DFT results

formula  space group  theory  r2SCAN electronic dielectric constant  experiment
Cd4TeSe3  R3m  DFT-r2SCAN  6.95  -
CdZnGe2P4  I-4  DFT-r2SCAN  10.74  -
Mg₂Cd₂Te₃Se  C2, #5  DFT-r2SCAN  5.85  -
KSc5Se8  C2/m  DFT-r2SCAN  7.12  -
zirconium tin oxide Zr₃Sn₇O₂₀  Cmmm, #65  DFT-r2SCAN  4.24  -
rhenium aluminum germanide ReAlGe  I4mm, #107  DFT-r2SCAN  18.95  -
mercury zinc telluride HgZn₂Te₃  Cc, #9  DFT-r2SCAN  9.40  -
rutile SnO₂  P4₂/mnm, #136  DFT-r2SCAN  4.12  electronic permittivity = 4.05 (average over crystal directions)
CuAl₅S₈ thiospinel  -  DFT-r2SCAN  6.13  -
orthorhombic Ru₂Ge₃  -  DFT-r2SCAN  23.07  -
chalcopyrite MgSnAs2  I-42d  DFT-r2SCAN  9.72  -
Cu2Ga2Te3Se  C2  DFT-r2SCAN  11.16  -
calcium aluminum fluoride CaAlF₅  P2₁/c, #14  DFT-r2SCAN  1.97  -
K₂GeSe₃  P-1, #2  DFT-r2SCAN  4.17  -
Sb₂TeS₂  R3m, #160  DFT-r2SCAN  23.77  -
Ga₅As₃S₃  Cm, #8  DFT-r2SCAN  8.15  -